Simulation summary

When D022 Pd3Ta [I4/mmm] is calculated with rVV10, the atomic volume is 15.9 Å^3/atom. Measurements on it find a volume of 15.01 Å³/atom (diffraction).

When B2 IrLu [Pm-3m] is calculated with LAK, the atomic volume is 19.4 Å^3/atom. When it is measured, the volume is 18.46 Å³/atom (diffraction).

We ran HSE06 on Pd2HfGa intermetallic [Fm-3m] and found that its atomic volume is 16.2 Å^3/atom.

When sphene (TiCaSiO5) [C2/c] is calculated with rVV10, the atomic volume is 11.8 Å^3/atom. As measured, TiCaSiO5 (C2/c) has a volume of 12.44 Å³/atom (diffraction).

We ran vdW-DF2 on fcc Ca and found that its atomic volume is 41.2 Å^3/atom. In the lab, Ca (Fm-3m) shows a volume of 43.34 Å³/atom (diffraction).

When anosovite-type Ta3N5 is calculated with r2SCAN, the atomic volume is 12.8 Å^3/atom. Measurements on Ta3N5 (Cmcm) find a volume of 12.82 Å³/atom (diffraction).

We ran HSE06 on Ga2Na2GeS6 [Fdd2] and found that its atomic volume is 24.1 Å^3/atom. As measured, Ga2Na2GeS6 (Fdd2) has a volume of 23.31 Å³/atom (293 K, diffraction).

When 1:2 ordered perovskite Nb2MgBa3O9 is calculated with r2SCAN, the atomic volume is 13.7 Å^3/atom. Measurements on Nb2MgBa3O9 (P-3m1) find a volume of 13.65 Å³/atom (diffraction).

When antifluorite SnMg2 [Fm-3m] is calculated with LAK, the atomic volume is 26.5 Å^3/atom. Experimentally, SnMg2 (Fm-3m) has a volume of 25.80 Å³/atom (diffraction).

When fcc Al is calculated with PBE0, the atomic volume is 16.1 Å^3/atom. Experiment gives Al (Fm-3m) a volume of 16.60 Å³/atom (diffraction).

We ran PBE on 1T-HfTe2 [P-3m1] and found that its atomic volume is 33.0 Å^3/atom.

When monoclinic Cu2GeS3 is calculated with optB86b-vdW, the atomic volume is 18.5 Å^3/atom.

When stannite-type SnCoCu2S4 is calculated with PBE, the atomic volume is 19.6 Å^3/atom. Measurements on it find a volume of 19.63 Å³/atom (diffraction).

When face-centered cubic Pb is calculated with LAK, the atomic volume is 35.2 Å^3/atom. Measurements on it find a volume of 30.32 Å³/atom (diffraction).

We ran revPBE on MgCs2Ge3Se8 [P212121] (remark: it relaxed far from the starting structure) and found that its atomic volume is 39.1 Å^3/atom. Experiment gives it a volume of 30.95 Å³/atom (293 K, diffraction).

When Gd-211 (CuGd2BaO5) is calculated with r2SCAN0, the atomic volume is 14.0 Å^3/atom. Experiment gives CuGd2BaO5 (Pnma) a volume of 14.16 Å³/atom (diffraction).

We ran SCAN on tetragonal Nb5Ge3 and found that its atomic volume is 16.5 Å^3/atom.

We ran r2SCAN+rVV10 on rocksalt SnTe and found that its atomic volume is 31.7 Å^3/atom. Measurements on SnTe (Fm-3m) find a volume of 31.11 Å³/atom (diffraction).

We ran PBE+D3 on A15 Nb3Ge [Pm-3n] and found that its atomic volume is 16.6 Å^3/atom. Experimentally, it has a volume of 17.25 Å³/atom (diffraction).

We ran PBE0 on ilmenite-type TiNiO3 and found that its atomic volume is 10.0 Å^3/atom. Experiment gives it a volume of 10.11 Å³/atom (diffraction).

When hexagonal Laves phase Os2La is calculated with r2SCAN, the atomic volume is 19.2 Å^3/atom. Experimentally, Os2La (Fd-3m) has a volume of 19.29 Å³/atom (diffraction).

When Heusler MnCo2Si [Fm-3m] is calculated with HSE06, the atomic volume is 11.0 Å^3/atom. In the lab, MnCo2Si (Fm-3m) shows a volume of 11.09 Å³/atom (diffraction).

We ran PBEsol on rhombohedral TaAgO3 [R3c] and found that its atomic volume is 12.0 Å^3/atom. When it is measured, the volume is 12.10 Å³/atom (diffraction).

We ran vdW-DF3-opt2 on K3B6O10Br [R3m] and found that its atomic volume is 13.0 Å^3/atom. Experimentally, it has a volume of 13.12 Å³/atom (296 K, diffraction).